Simulation summary

Q: What does r²SCAN give for ZnYGe (10-14) in P63/mmc, #194?
A: The surface energy is 1.2 J/m2.

Q: What does GGA-PBEsol give for MoB in I41/amd?
A: The formation energy is -0.6 eV/atom.
As measured, it has a formation enthalpy of -103.9 kJ/mol (powder, 298 K).